Calculated properties

We ran GGA-PBEsol on B2 CuPd (-1% isotropic strain within the (001) plane) and found that its mean atomic volume is 13.0 Å³ per atom. Experimentally, unstrained CuPd (Pm-3m) has a volume of 13.34 Å³/atom (diffraction). When ordered NiGe0.125Si0.875 [Pm] (-2% isotropic strain within the (100) plane) is calculated with GFN1-xTB (tight binding) (remark: doubtful: it relaxed to a cell whose proportions differ from the given one's by over 8%), the mean atomic volume is 13.7 Å³ per atom. When Ba1 O9 Sr2 Ti3 [P4/mmm] is calculated with rigid-ion Morse (force field), the mean atomic volume is 12.3 Å³ per atom. When ordered Mg0.5Zn0.5O [P4/mmm] (ε_[100] = -1.5%, uniaxial) is calculated with GGA-PBE, the mean atomic volume is 9.8 Å³ per atom. When ordered In0.5Ga0.5P0.25As0.5Sb0.25 [Pmm2] (ε_[001] = +1.6%, uniaxial) is calculated with PET-OMat-S (machine-learned potential), the mean atomic volume is 27.5 Å³ per atom. We ran PET-OMAD-S (machine-learned potential) on zircon (ZrSiO4) (+1.5% isotropic strain within the (100) plane) and found that its mean atomic volume is 11.1 Å³ per atom. In experiments on unstrained ZrSiO4 (I41/amd), the volume is 10.94 Å³/atom (diffraction). When ordered Al0.25Ga0.75P [P-43m] is calculated with PET-MAD-S 1.6 (machine-learned potential), the mean atomic volume is 20.3 Å³ per atom. We ran DFT-LDA on Ba2CdTeS6 [I4/m] (at 4.5 GPa) and found that its mean atomic volume is 23.7 Å³ per atom.